| compound | space group | system | theory | remark | highest optical phonon frequency at Γ [cm-1] | lab value |
|---|---|---|---|---|---|---|
| rhombohedral GaInS2 | R3m, no. 160 | - | PBEsol | without LO-TO splitting | 272 | - |
| monoclinic As2OSe2 | C2/m, no. 12 | - | r²SCAN+D3(BJ) | without LO-TO splitting | 645 | - |
| cubic Ba2AlNbO6 (barium aluminum niobate) | Fm-3m, no. 225 | under uniaxial strain of +2% in the [111] direction | r²SCAN | without LO-TO splitting | 748 | - |
| CsAuF6 | R-3m | - | PBEsol | without LO-TO splitting | 616 | CsAuF6 (R-3): highest zone-centre phonon 640 cm⁻¹ (powder, infrared absorption) |
| monoclinic V2CdCl6 | C2/m, no. 12 | - | r²SCAN+D3(BJ) | not the ground state; without LO-TO splitting | 288 | - |
| rhombohedral Li4HgP2 | R-3m, no. 166 | - | PBEsol | without LO-TO splitting | 409 | - |
| Zn5S2SeTe2 | R3m | +1% uniaxial strain along [1-100] | Stillinger-Weber (force field) | without LO-TO splitting | 439 | - |
| orthorhombic BeHg3Se2Te2 | Cmm2, no. 35 | - | GAM | without LO-TO splitting | 416 | - |
| tetragonal LaAgGa2Al | I-4m2, no. 119 | - | HSE06 | without LO-TO splitting | 261 | - |
| cubic AgCuSb | F-43m, no. 216 | ε_biax = -3% in the (001) plane | PET-OMAD-S (machine-learned potential) | without LO-TO splitting | 198 | - |
| TiAg3 | P63/mmc | +2% biaxial strain in the (0001) plane | PBEsol | without LO-TO splitting | 209 | - |
| Lu4SnC2Sb | P-6m2 | - | HSEsol | without LO-TO splitting | 526 | - |
| triclinic CdAlGaSe3Te | P1, no. 1 | ε_biax = +3% in the (100) plane | r²SCAN | without LO-TO splitting | 348 | - |
| rhombohedral Cu4Ni2Sn3Sb3 | R32, no. 155 | ε_biax = +1% in the (11-20) plane | r²SCAN | without LO-TO splitting | 230 | - |
| VIrRh | P63/mmc | - | PBEsol | without LO-TO splitting | 289 | - |
| tetragonal P3O4Br | P4/mmm, no. 123 | - | PBEsol | without LO-TO splitting | 587 | - |